We ran RPBE on La2Co3Cu3 in Pmmm (-2.4% equibiaxial strain in (001)) (remark: doubtful) and found that its density of states N(E) averaged over approximately EF ± 0.2 eV is 0.531 states/eV per atom. We ran PBEsol on TiPtSiGe in Pmc21 (+3% equibiaxial strain in (001)) (remark: doubtful: it relaxed to a cell whose proportions differ from the given one's by over 8%) and found that its density of states N(E) averaged over approximately EF ± 0.2 eV is 0.670 states/eV per atom, its E(ε) − E(0) is 13.05 meV/atom and its mean in-plane stress (negative in compression) is 4.032 GPa. We ran PBEsol on NbP in P63/mmc (started as wurtzite) (remark: doubtful: the k-mesh, or the interpolation on it, may be too coarse) and found that its density of states N(E) averaged over approximately EF ± 0.2 eV is 0.527 states/eV per atom and its Fermi-surface average of vF is 3.360 10⁵ m/s. When Ba2TiPbO6 in P4/mmm (P = 5 GPa) is calculated with PBE, the density of states N(E) averaged over approximately EF ± 0.2 eV is 0.022 states/eV per atom. When HgGeNP in P-6m2 is calculated with LDA (remark: doubtful: the k-mesh, or the interpolation on it, may be too coarse), the density of states N(E) averaged over approximately EF ± 0.2 eV is 0.859 states/eV per atom and the Fermi-surface average of vF is 3.184 10⁵ m/s. When half-Heusler ErNiSb in F-43m (-0.75% equibiaxial strain in (001)) is calculated with PBEsol (remark: doubtful), the density of states N(E) averaged over approximately EF ± 0.2 eV is 1.583 states/eV per atom and the spin polarization P close to the Fermi level is -82.74 %. We ran LDA on face-centered cubic indium and found that its density of states N(E) averaged over approximately EF ± 0.2 eV is 0.451 states/eV per atom, its Fermi-surface average of vF is 14.67 10⁵ m/s, its elastic modulus C11 is 49.55 GPa, its elastic modulus C12 is 52.23 GPa and its elastic modulus C44 is 10.26 GPa. When TiCuAl2 in Imm2 (uniaxial ε_[010] = +4.5%, ε⊥ = 0) is calculated with PBEsol, the density of states N(E) averaged over approximately EF ± 0.2 eV is 0.849 states/eV per atom, the Fermi-surface average of vF is 3.532 10⁵ m/s, the E(ε) − E(0) is 19.57 meV/atom and the σ (uniaxial, tension positive) is 9.016 GPa. When rock-salt vanadium nitride in Fm-3m is calculated with r2SCAN, the density of states N(E) averaged over approximately EF ± 0.2 eV is 0.816 states/eV per atom and the Fermi-surface average of vF is 4.413 10⁵ m/s. When CuGe2TiO5 in P3m1 (using the CuGe2SnO5 cell parameters) is calculated with PBE, the density of states N(E) averaged over approximately EF ± 0.2 eV is 0.300 states/eV per atom. When InGaGe in P63/mmc is calculated with PBEsol (remark: doubtful), the density of states N(E) averaged over approximately EF ± 0.2 eV is 0.382 states/eV per atom. We ran r2SCAN on NbSb2 in C2/m (+1.6% biaxial strain in the (010) plane, other dimensions held) (remark: doubtful) and found that its density of states N(E) averaged over approximately EF ± 0.2 eV is 0.135 states/eV per atom. When Cu2MgSnS4 in P-3m1 is calculated with PBE, the density of states N(E) averaged over approximately EF ± 0.2 eV is 0.646 states/eV per atom. When IrCo3 in Pm-3m is calculated with PBE, the density of states N(E) averaged over approximately EF ± 0.2 eV is 1.498 states/eV per atom, the Fermi-surface average of vF is 2.730 10⁵ m/s, the spin polarization P close to the Fermi level is -33.68 % and the maximum local spin moment is 1.577 μB. When Cs2AgBiSb2 in P-4m2 is calculated with RPBE, the density of states N(E) averaged over approximately EF ± 0.2 eV is 0.248 states/eV per atom. When ZrTaGe2 in Pmm2 is calculated with PBEsol, the density of states N(E) averaged over approximately EF ± 0.2 eV is 0.473 states/eV per atom and the Fermi-surface average of vF is 5.643 10⁵ m/s. We ran PBE on SnNiPF in P4/mmm and found that its density of states N(E) averaged over approximately EF ± 0.2 eV is 1.077 states/eV per atom, its Fermi-surface average of vF is 2.305 10⁵ m/s, its spin polarization P close to the Fermi level is -79.40 %, its G_Hill is 26.99 GPa, its polycrystalline Young's modulus (Hill) is 70.91 GPa and its elastic modulus C11 is 77.79 GPa. When FeO in Fm-3m (+2.4% biaxial strain in the (111) plane) is calculated with WC, the density of states N(E) averaged over approximately EF ± 0.2 eV is 0.654 states/eV per atom, the Fermi-surface average of vF is 2.908 10⁵ m/s, the spin polarization P close to the Fermi level is -99.07 %, the maximum local spin moment is 3.417 μB, the E(ε) − E(0) is 6.370 meV/atom and the mean in-plane stress (negative in compression) is 4.393 GPa. Experiment gives FeO (Fm-3m) an ordered moment of 4.03 μB (for Fe, for the composition Fe₀.₉₉O, at 8 K, by neutron diffraction, on a powder). When C15 HfZn2 in Fd-3m is calculated with r2SCAN, the density of states N(E) averaged over approximately EF ± 0.2 eV is 1.081 states/eV per atom. We ran LDA on Al3In in I4/mmm (+2% equibiaxial strain in (001)) and found that its density of states N(E) averaged over approximately EF ± 0.2 eV is 0.407 states/eV per atom and its Fermi-surface average of vF is 13.55 10⁵ m/s. When SnReS4 in P-6m2 is calculated with rVV10, the density of states N(E) averaged over approximately EF ± 0.2 eV is 0.387 states/eV per atom. We ran r2SCAN on KVAs in P4/nmm and found that its density of states N(E) averaged over approximately EF ± 0.2 eV is 0.876 states/eV per atom. When FeCoNi2 in Cmmm (using the FeCoPt2 cell parameters) is calculated with PW91, the density of states N(E) averaged over approximately EF ± 0.2 eV is 0.993 states/eV per atom, the Fermi-surface average of vF is 2.801 10⁵ m/s, the spin polarization P close to the Fermi level is -64.93 % and the maximum local spin moment is 3.003 μB. We ran LAK on PdAuSn6Bi2 in P2 (ε_biax = +2.4% in the (100) plane, all other strains zero) (remark: doubtful) and found that its density of states N(E) averaged over approximately EF ± 0.2 eV is 0.356 states/eV per atom.